According to DFT-LDA, Ca3Sr3As4P2 (P-62m, hexagonal) has a cell volume per atom of 26.2 Å³ per atom.
At the HSE06 hybrid DFT level, CrB-type YSi (Cmcm) shows a cell volume per atom of 21.6 Å³ per atom.
According to DFT (PBEsol), Bi3Mg4Cs (P4/mmm, tetragonal) has a cell volume per atom of 32.8 Å³ per atom.
According to N12, Cd2Zn3S2Te3 (R3m) (at 1.5 GPa) has a cell volume per atom of 26.1 Å³ per atom.
At the r2SCAN meta-GGA level, ordered Hf0.5Zr0.5TaGe (I4mm, tetragonal) (uniaxial strain ε = -0.5% along [110]) shows a cell volume per atom of 18.4 Å³ per atom.
According to SevenNet-0+D3(BJ) (machine-learned potential), Sr4Sb2O (I4mm, tetragonal) (remark: doubtful) has a cell volume per atom of 29.7 Å³ per atom.
At the HSE12s level, W2B (I4/mcm, tetragonal) shows a cell volume per atom of 12.1 Å³ per atom. Experimentally, it has a volume of 12.26 Å³/atom (diffraction).
At the vdW-DF-cx level, Pt2SnHfSe8 (P2/m, monoclinic) shows a cell volume per atom of 23.5 Å³ per atom.
At the HISS+SOC level, BiTl2CsF6 (R3, rhombohedral) shows a cell volume per atom of 23.0 Å³ per atom.
At the BEEF-vdW level, InBiO2S (P4mm, tetragonal) shows a cell volume per atom of 19.2 Å³ per atom.
At the SG4 level, hexagonal close-packed Lu shows a cell volume per atom of 28.1 Å³ per atom. In experiments on it, the volume is 29.69 Å³/atom (diffraction).
According to rVV10, GaCl2I (C2/m, monoclinic) (at a pressure of 6 GPa) (remark: doubtful: it relaxed to a cell whose proportions differ from the given one's by over 8%) has a cell volume per atom of 25.7 Å³ per atom.
According to DFT (PBEsol), Pb2BaTe3 (P-3m1, trigonal) has a cell volume per atom of 36.2 Å³ per atom.
According to revTPSS, ordered Mg0.5Cd0.5S (R3m, rhombohedral) (uniaxial strain ε = +1% along [0001]) has a cell volume per atom of 24.4 Å³ per atom.
At the DFT (PBEsol) level, tetragonal MoB ((100)-plane biaxial strain: +1.6%) shows a cell volume per atom of 10.4 Å³ per atom. When unstrained MoB (I41/amd) is measured, the volume is 10.23 Å³/atom (diffraction).
At the DFT (PBEsol) level, Al5W (R32, rhombohedral) shows a cell volume per atom of 15.2 Å³ per atom.